## InB₃N₄ in P4̄3m
GFN1-xTB (tight binding) results
mean atomic volume: 8.2 A^3/atom

## Y₂Sc₂AlIn₃N₈ in P2, +0.75% uniaxial strain parallel to [001]
GGA-PBE results
mean atomic volume: 12.7 A^3/atom

## Ba₂YCu₃O₈ in P4/mmm, -1% isotropic strain within the (001) plane
GGA-PBE results
mean atomic volume: 12.5 A^3/atom

## Si₅Ge₄Sn in R3m, +0.8% isotropic strain within the (0001) plane
GFN1-xTB (tight binding) results
mean atomic volume: 24.0 A^3/atom

## Te₃SeO₁₂ in P4/m, P = 2.5 GPa
GGA-PBEsol results
mean atomic volume: 12.2 A^3/atom

## Sn₂GeSi in R3m
GGA-PBE results
mean atomic volume: 29.3 A^3/atom

## GeSi₃ in Pmma
PET-OMAD-S (machine-learned potential) results
mean atomic volume: 20.6 A^3/atom

## Rb₂NiSn₂O₆ in C222₁
PBE+U results
mean atomic volume: 19.7 A^3/atom

## HfZrS₄ in P2/m, +1% isotropic strain within the (100) plane
SevenNet-0+D3(BJ) (machine-learned potential) results
mean atomic volume: 21.9 A^3/atom

## tantalum digermanide (TaGe₂) in P6₂22, +0.5% uniaxial strain parallel to [0001]
r²SCAN results
mean atomic volume: 16.1 A^3/atom
measured: unstrained TaGe2 (P6222): volume 15.79 Å³/atom (diffraction)

## lonsdaleite elemental silicon
MACE-MPA-0 (machine-learned potential) results
mean atomic volume: 20.6 A^3/atom
measured: Si (Fd-3m): volume 20.02 Å³/atom (diffraction)

## SrMgCuAs₂ in P3m1
MACE-MPA-0 (machine-learned potential) results
mean atomic volume: 23.5 A^3/atom

## BaCaHf₂O₆ in Pmm2, P = 6 GPa
PET-OMat-S+D3(BJ) (machine-learned potential) results
mean atomic volume: 13.7 A^3/atom

## Ta₃Hf₂C₅ in C2/m
revTPSS results
mean atomic volume: 11.5 A^3/atom

## dimanganese arsenide (Mn₂As) in P6̄2m
SevenNet-0 (machine-learned potential) results
mean atomic volume: 13.5 A^3/atom
measured: Mn2As (P4/nmm): volume 14.86 Å³/atom (diffraction)

## TaCrC₂ in P6̄m2, P = 20 GPa
CHGNet 0.3.0 (machine-learned potential) results
mean atomic volume: 10.8 A^3/atom